First-principles data

Compound & Symmetry & Case & Theory & Remark & Result & measured \\
\hline
Zr$_{2}$WTi$_{2}$C$_{5}$ & #160 & v$_{\mathrm{W}}^{0}$, 40-site supercell & GGA-PBEsol & - & density of states within about 0.4 eV of the Fermi level 0.255 states/eV per atom & - \\
Cd2OS & Pnma & Cu substituting for Cd (4-fold site), 1 in 16 & HSE06 & doubtful: it includes the strain energy of another functional's geometry & substitution energy 1.45 eV & - \\
PrC3O6H3 & #160 & - & GGA-PBEsol & - & lattice constant a 10.59 Å; lattice constant c 4.046 Å & a = 10.634, c = 4.081 Å (296 K, diffraction) \\
hR24-tungsten triboride & - & vanadium on the W site, x_V = 25% & TPSS & - & density of states within about 0.4 eV of the Fermi level 0.112 states/eV per atom & - \\
FeAs2O & Pmc21 & - & rVV10 & - & calculated gap between filled and empty levels 0.142 eV & - \\
InAu3Sn & Pmmn & - & r²SCAN & - & volume 21.2 Å³ per atom & - \\
La9In3N2 & P-3m1 & O substituting for N, 1 in 4 & r2SCAN+D4 & - & substitution energy -2.67 eV & - \\
CaMgPd & Pnma & (001) surface, 12.6 Å film & r²SCAN & - & mean distance to the nearest neighbour 2.788 Å; distance between the film's outermost nuclei 11.37 Å; shortest distance between two atoms 2.639 Å & - \\
Sc$_{6}$CrTe$_{2}$ & #189 & S$_{\mathrm{Te}}$, substitution level 1/6 & HSE06 & - & substitution energy -0.30 eV & - \\
Na5SbO5 & C2/m & - & r²SCAN & - & volume 12.9 Å³ per atom & - \\
TiW5Cu2 & P-4m2 & - & HSE06 & - & calculated band gap 0.00 eV & - \\
SrPdIn & #62 & - & vdW-DF-cx & - & density of states within about 0.4 eV of the Fermi level 0.515 states/eV per atom & - \\